Crystal & Space group & System & Functional & Result & experimental value \\
\hline
NiSO4 & Cmcm & (011) surface & r2SCAN meta-GGA & surface energy per unit area 0.66 J m-2 & - \\
monoclinic terbium oxyhydroxide & - & - & r2SCAN meta-GGA & CB to CB+1 separation ΔE at the CBM k-point 0.62 eV; minimum energy spacing between the highest and second-highest valence bands near the band edge 0.37 eV; lowest hole effective mass in any crystal direction 1.02 m_e; hole effective mass in the heaviest direction 10.52 m_e; magnitude of the exchange splitting of the valence band edge 0.00 eV; energy separation between the highest and second-highest valence bands at the VBM k-point 0.47 eV & - \\
cubic zirconium monophosphide & - & - & r2SCAN meta-GGA & shear elastic modulus 84 GPa; Young modulus 210 GPa & - \\
Rh$_{7}$As & Fm-3m & - & r2SCAN meta-GGA & formation energy per atom -0.08 eV atom⁻¹ & - \\
LaPdIn$_{4}$ & Cmcm & (150)-oriented surface & RPBE & vacuum work function 3.67 eV & - \\
CoPt$_{3}$Si$_{8}$ & Pm-3m & - & r2SCAN meta-GGA & formation energy per atom -0.43 eV atom⁻¹ & - \\
Mn$_{5}$Al & Cmmm & - & r2SCAN meta-GGA & bulk modulus K 74 GPa & - \\
Fe$_{3}$GeTe$_{2}$ (FGT) & P6$_{3}$/mmc & - & r2SCAN+rVV10 & net magnetic moment μ 1.16 μB/atom & saturation moment per atom = 0.7391 μB (2 K, vibrating-sample magnetometry) \\